DFT results

Q: What does optB88-vdW give for 1T-HfS2 (P-3m1) (strained +3.38% in shear between [1-100] and [11-20])?
A: The lowest optical phonon at the zone centre (negative if imaginary) is 130.6 cm⁻¹.

Q: What does PBE give for NaCrSe2 (C2/m) (remark: not the ground state)?
A: The lattice constant a is 6.458 Å, the lattice constant b is 3.773 Å, the lattice constant c is 7.246 Å, the density is 4.599 g/cm³, the mean distance to the nearest neighbour is 2.675 Å and the β of the conventional cell is 107.7 °.

Task: estimate the SevenNet-l3i5+D3(BJ) (machine-learned potential) result for TiGeO4 (F-43m).
Answer: energy of formation -2.3 eV/atom

Task: estimate the r2SCAN result for wurtzite InP (+4.5% uniaxial deformation along [0001]).
Answer: mean electron mass 0.06 m_e
When InP (P63mc) is measured, the electron mass is 0.078 m_e (nanostructure, along c, magneto-photoluminescence up to 29 T).

Task: estimate the PBE result for YTaO4 (P-4m2) (remark: doubtful: it includes the strain energy of another functional's geometry).
Answer: energy of formation -3.0 eV/atom
Experimentally, YTaO4 (M' monoclinic, P2/c) has a formation enthalpy of -2067 kJ/mol (powder, 298 K, oxide melt solution calorimetry with literature oxide enthalpies).

Task: estimate the LDA result for TaMo3CN (Cm) (remark: doubtful: it includes the strain energy of another functional's geometry).
Answer: energy of formation -0.4 eV/atom

Q: What does PET-OMat-S (machine-learned potential) give for Sn2Si3Ge5 (R3m)?
A: The elastic constant C44 is 32.88 GPa.

Task: estimate the PBEsol result for Sr2HfSnO6 (P4/mmm).
Answer: mean electron mass 0.32 m_e

Q: What does r2SCAN+rVV10 give for Ti2CoAuP2 (Pmn21) (cell parameters taken from Mn2CoAuP2)?
A: The density of states within about 0.4 eV of the Fermi level is 0.739 states/eV per atom.

Q: What does PBEsol give for CdZn2In2O6 (R3m) ((11-20)-plane biaxial strain: +0.8%) (remark: doubtful)?
A: The hole mass (harmonic mean over directions) is 0.863 m_e.

Q: What does SevenNet-l3i5 (machine-learned potential) give for Ge3Hf3N8 (R-3m)?
A: The bulk modulus is 184 GPa.

Q: What does PBE give for NaCrP2S7 (C2) ((001)-plane biaxial strain: +2.4%)?
A: The lattice constant a is 8.852 Å, the lattice constant b is 9.989 Å, the lattice constant c is 6.607 Å, the density is 2.117 g/cm³, the mean distance to the nearest neighbour is 2.179 Å and the shortest distance from P to its first shell of neighbours is 2.036 Å.